In experiments on SnSSe (alloy, P-3m1), the band gap is 1.59 eV (nanostructure, diffuse reflectance). r2SCAN meta-GGA predicts that a Cl-on-S substitution (ClS) in SnSSe [F-43m] (1 in 16) has a theoretical largest gap near EF of 0.929 eV and a theoretical occupied-unoccupied gap of 0.000 eV.